First-principles data

* Rb2PdH6 (space group Fm-3m), +1.6% uniaxial strain along [110], other dimensions held: rSCAN calculated smallest direct gap 3.810 eV
* Al$_{3}$N$_{4}$Sc (space group Amm2), -2.4% uniaxial strain along [010]: mBJ calculated smallest direct gap 4.589 eV
* O$_{4}$Ru (space group I$\bar{4}$2m), at 1.5 GPa: HSE06+D3 calculated smallest direct gap 3.846 eV
* Sn2OFBr (space group Cmme): HSE06 (remark: doubtful: the cell's symmetry or starting geometry may have kept it from a lower structure) calculated smallest direct gap 2.669 eV
* P$_{2}$SnZn (space group P$\bar{4}$m2): LC-ωPBE calculated smallest direct gap 5.863 eV; vs experimental value: P2SnZn (chalcopyrite, I-42d): band gap = 1.6 eV (direct, approximate value)
* MgZnSe2 (space group R-3m), -2.4% biaxial strain in the (10-10) plane: HSE06 calculated smallest direct gap 1.549 eV
* Ge$_{3}$Se$_{2}$Te (space group P2$_{1}$/m): HSE06 calculated smallest direct gap 0.774 eV
* CdSiPSb (space group I212121), on the lattice of CdSiPAs: WC calculated smallest direct gap 0.413 eV
* Br$_{2}$HY (space group P6$_{3}$/mmc): evGW0@PBEsol calculated smallest direct gap 5.529 eV
* BaILuO$_{6}$ (space group P312), +2% biaxial strain in the (0001) plane: PBEsol calculated smallest direct gap 2.108 eV
* KLiO$_{4}$S (space group F$\bar{4}$3m): WC calculated smallest direct gap 5.072 eV
* BrMgSbTe$_{2}$ (space group C2/m), on the lattice of MgSbSe2Br: PBEsol calculated smallest direct gap 0.890 eV
* CN (space group Pnnm), +1% uniaxial strain along [010]: optB88-vdW calculated smallest direct gap 4.623 eV
* WSTe (space group R3m): LDA calculated smallest direct gap 1.425 eV
* CuPS$_{3}$ (space group P4$_{2}$/mnm), +2.4% uniaxial strain along [001]: HSE06 calculated smallest direct gap 2.394 eV; vs experimental value: unstrained CuPS3 (P42/mnm): band gap = 2.2 eV (298 K, UV-vis diffuse reflectance)
* CaThF6 (space group Fm-3m): r2SCAN+D3(BJ) calculated smallest direct gap 7.897 eV
* Be$_{2}$CdHgTe$_{4}$ (space group I$\bar{4}$): DD-r2SCANH calculated smallest direct gap 2.128 eV
* AlAuS$_{4}$Sn (space group I$\bar{4}$): HSE06 calculated smallest direct gap 2.182 eV
* CsRbH2Te2 (space group Pm), on the lattice of CsRbH2Se2: r2SCAN+SOC calculated smallest direct gap 2.367 eV
* La$_{2}$O$_{3}$ (space group R$\bar{3}$c): HSE06 calculated smallest direct gap 5.552 eV; vs experimental value: La2O3 (C-form, Ia-3): optical gap = 5.6 eV (film, onset of strong absorption, UV absorption edge)
* S$_{2}$Zr (space group P2$_{1}$/m): r2SCAN calculated smallest direct gap 1.607 eV
* At$_{2}$HLu (space group P6$_{3}$/mmc), at 4 GPa: HSE06+D3 calculated smallest direct gap 3.389 eV
* MgSe$_{3}$TeZn$_{3}$ (space group Pmm2): MN15-L calculated smallest direct gap 1.854 eV
* Cd3ZnSe3Te (space group Cm), -0.75% uniaxial strain along [100]: DD-RSH-CAM calculated smallest direct gap 1.754 eV